First-principles data

AlAu<sub>2</sub>Mg<sub>3</sub>Y<sub>3</sub> in P-62m was studied in r2SCAN, where its Im ε<sub>inter</sub> at ħω = 0.5 eV equals 56, its Im ε<sub>inter</sub> at ħω = 0.75 eV equals 42, its Im ε<sub>inter</sub> at ħω = 1 eV equals 30, its Im ε<sub>inter</sub> at ħω = 1.25 eV equals 30, its Im ε<sub>inter</sub> at ħω = 1.5 eV equals 29 and its Im ε<sub>inter</sub> at ħω = 2 eV equals 18.
Within r2SCAN, RhNa<sub>2</sub>KH<sub>6</sub> in P-3m1 is found to have a Bader partial charge averaged over K sites of 0.83 e, a Bader partial charge averaged over Na sites of 0.85 e, a Bader partial charge averaged over Rh sites of 0.06 e and a Bader partial charge averaged over H sites of -0.43 e.
CuTlO in I-4m2 was studied in r2SCAN, where its average volume per atom equals 19.0 Å^3/atom.
NbBa<sub>3</sub>P<sub>4</sub> in Pnma was studied in r2SCAN+rVV10, where its plasma frequency ω<sub>p</sub> equals 1.30 eV, its √⟨v_F²⟩ equals 3.99 ×10⁵ m/s, its ρλ equals 124 ×10⁻¹⁶ Ω m², its smallest principal plasma frequency equals 0.17 eV, its largest principal plasma frequency equals 2.24 eV and its resistivity × MFP along the best axis equals 42.2 ×10⁻¹⁶ Ω m².
C<sub>13</sub>H<sub>17</sub>ClN<sub>4</sub>O<sub>4</sub> in P2<sub>1</sub> was studied in r2SCAN+SOC, where its spin-orbit-induced spin splitting in the valence band equals 0.00 meV and its spin splitting of the conduction band equals 0.00 meV.
PtF<sub>4</sub> in Fdd2 was studied in r2SCAN, where its electron occupation of the 5d subshell per platinum atom equals 7.4, its VBM-referenced center of mass of the occupied Pt 5d partial DOS equals -3.49 eV, its electron occupation of the 2p subshell per fluorine atom equals 5.5 and its VBM-referenced center of mass of the occupied F 2p partial DOS equals -3.79 eV.
Within r2SCAN, NbZr<sub>2</sub>B<sub>6</sub> in P6/mmm is found to have an electric field gradient V<sub>zz</sub> at Zr of 4.43 ×10²¹ V/m², a η<sub>Q</sub>(Zr) of 0.00, a magnitude of C<sub>Q</sub>(Zr) of 18.8 MHz, a highest nuclear quadrupole resonance frequency of zirconium of 5.65 MHz, an electric field gradient V<sub>zz</sub> at Nb of 1.91 ×10²¹ V/m² and a η<sub>Q</sub>(Nb) of 0.00.
Within r2SCAN, Mg5In4Bi in P4/mmm is found to have an Im ε<sub>inter</sub> at ħω = 0.5 eV of 158, an Im ε<sub>inter</sub> at ħω = 0.75 eV of 45, an Im ε<sub>inter</sub> at ħω = 1 eV of 18, an Im ε<sub>inter</sub> at ħω = 1.25 eV of 11, an Im ε<sub>inter</sub> at ħω = 1.5 eV of 8.3 and an Im ε<sub>inter</sub> at ħω = 2 eV of 15.
C<sub>4</sub>H<sub>16</sub>As<sub>2</sub>N<sub>2</sub>O<sub>8</sub> in P2<sub>1</sub>/c was studied in r2SCAN+rVV10, where its mean C Bader volume equals 7.8 Å^3, its mean H Bader volume equals 3.6 Å^3, its mean As Bader volume equals 8.0 Å^3, its mean O Bader volume equals 17.5 Å^3 and its mean N Bader volume equals 10.7 Å^3.
CaF<sub>2</sub> in Pnma was studied in HSE06, where its theoretical E<sub>g</sub> (direct) equals 10.02 eV and its theoretical SOC-corrected band gap equals 10.01 eV. In the lab, CaF2 (Fm-3m) shows a smallest direct gap of 12.1 eV (far-UV reflectance) and a band gap of 11.8 eV.
Mo<sub>2</sub>Ti<sub>3</sub>Zr in P4/mmm was studied in r2SCAN, where its R at λ = 450 nm equals 54 %, its R at λ = 550 nm equals 57 %, its R at λ = 633 nm equals 58 % and its R at λ = 650 nm equals 59 %.
Within r2SCAN, OsTbB<sub>2</sub> in Pnma is found to have a smallest boron–boron separation d<sub>min</sub> of 1.78 Å, a shortest Os–B distance of 2.23 Å and a shortest Tb–B distance of 2.62 Å.
Within HSE06, GaY<sub>2</sub>SbO<sub>7</sub> in Imma is found to have a theoretical E<sub>g</sub> of 4.35 eV.
ZrTeS in P3m1 was studied in r2SCAN+rVV10, where its shortest Zr–S distance equals 2.56 Å and its shortest Zr–Te distance equals 2.91 Å.
Ni<sub>6</sub>YP<sub>4</sub> in P-6m2 was studied in r2SCAN, where its electron occupation of the 4d subshell per yttrium atom equals 2.5, its centroid of the occupied Y 4d PDOS (E<sub>F</sub> = 0) equals -4.09 eV, its electron occupation of the 3d subshell per nickel atom equals 8.9, its centroid of the occupied Ni 3d PDOS (E<sub>F</sub> = 0) equals -2.65 eV, its electron occupation of the 3p subshell per phosphorus atom equals 3.8 and its centroid of the occupied P 3p PDOS (E<sub>F</sub> = 0) equals -5.44 eV.
Within r2SCAN, HgY in Pm-3m is found to have a shear elastic modulus of 30.9 GPa, a Young's modulus of 81.3 GPa, a lateral contraction ratio ν of 0.32, a ρ<sub>calc</sub> of 9.45 g cm⁻³, a B of 73.4 GPa and an elastic anisotropy (universal index) of 0.57.